First-principles data

PBEsol predicts that the (001) surface of beta-TaNO (P21/c) (5.1 Å film) has a calculated minimum direct band gap of 1.919 eV. In the lab, bulk TaNO (P21/c) shows a smallest direct gap of 2.67 eV (powder, optical). PBEsol predicts that BeCd4Se2Te3 (Cm) has a calculated minimum direct band gap of 0.637 eV. r²SCAN gives the (010) surface of cotunnite-type CaH2 (Pnma) (7.1 Å film) a calculated minimum direct band gap of 3.841 eV. LDA gives Si3GeC2O4 (C2, no. 5) a calculated minimum direct band gap of 2.298 eV. r²SCAN gives the costibite cobalt antimony sulfide (1 0 0) surface (3.6 Å thick film) a calculated minimum direct band gap of 0.410 eV. In experiments on bulk CoSbS (Pbca), the band gap is 0.62 eV (single crystal, 10 K, absorption edge in optical conductivity). revPBE predicts that the β-silicon nitride (0001) surface (5.9 Å thick film) has a calculated minimum direct band gap of 2.272 eV. As measured, bulk Si3N4 (cubic spinel, Fd-3m) has a band gap of 4.8 eV (powder, soft X-ray absorption and emission spectroscopy). HSE06@PBE gives a free-standing 2D crystal of MoWTe4 (Pmmn, no. 59) (2-layer slab) a calculated minimum direct band gap of 1.428 eV. HSE06 gives a free-standing 2D crystal of SnZrS4 (P2/m, no. 10) (2-layer slab) a calculated minimum direct band gap of 1.789 eV. HSE06 gives the (11-20) surface of NaCuCl2 (P3m1) (4.1 Å film) a calculated minimum direct band gap of 3.630 eV. PBE predicts that ZnCdMg2O4 (Cm, no. 8) has a calculated minimum direct band gap of 1.189 eV. PBE0@PBE predicts that the (11-20) surface of MgZnSe2 (P3m1) (8.3 Å film) has a calculated minimum direct band gap of 4.086 eV. r2SCAN+D3(BJ) predicts that wolframite-type scandium tantalate has a calculated minimum direct band gap of 4.705 eV. HSE03 gives the wurtzite indium(III) arsenide (10-10) surface (14.9 Å thick film) a calculated minimum direct band gap of 0.923 eV. When InAs (wurtzite, P63mc) is measured, the band gap is 0.48 eV (nanostructure, 10 K, polarized photocurrent spectroscopy). HSE06 gives the rutile-type zirconium oxide (0 0 1) surface (P4_2/mnm, no. 136) (8.1 Å thick film) a calculated minimum direct band gap of 4.655 eV. Experimentally, bulk ZrO2 (monoclinic, P21/c) has a smallest direct gap of 5.3 eV (electron energy loss spectroscopy). HSE06 predicts that the zinc-blende ZnTe (1 1 0) surface (4.3 Å thick film) has a calculated minimum direct band gap of 3.288 eV. Experiment gives bulk ZnTe (cubic, F-43m) a band gap of 2.25 eV (300 K). vdW-DF-C09 gives a sheet of Na2H6SnO6 (R-3) (2 layers) a calculated minimum direct band gap of 3.583 eV. PBE+D3(BJ) gives a free-standing 2D crystal of Ga3Se2S (Cm, no. 8) (1L) a calculated minimum direct band gap of 2.285 eV. PBE+D3 predicts that GeP (C2/m) has a calculated minimum direct band gap of 0.381 eV. In experiments on GeP (C2/m), the band gap is 0.9 eV. revPBE gives rock-salt lead(II) telluride a calculated minimum direct band gap of 0.840 eV. Experimentally, PbTe (Fm-3m) has a smallest direct gap of 0.32 eV (rocksalt, 300 K, direct). HSE06 gives a (001) film of ScN (about 11 Å thick, with In for the outermost Sc) a calculated minimum direct band gap of 1.437 eV. PBEsol predicts that the Zn2SeTe (11-20) surface (P3m1, no. 156) (6.2 Å thick film) has a calculated minimum direct band gap of 2.144 eV. In experiments on bulk ZnSe0.5Te0.5 (alloy, F-43m), the band gap is 2.12 eV. HSE06 predicts that the Mg5S3Te2 (1 0 0) surface (I-4m2, no. 119) (8.6 Å thick film) has a calculated minimum direct band gap of 2.969 eV. PBE predicts that the Ag2Na3Cl5 (1 0 0) surface (C2/m, no. 12) (17.2 Å thick film) has a calculated minimum direct band gap of 2.361 eV. LDA gives the GaScN2 (11-20) surface (R-3m, no. 166) (6.2 Å thick film) a calculated minimum direct band gap of 1.090 eV.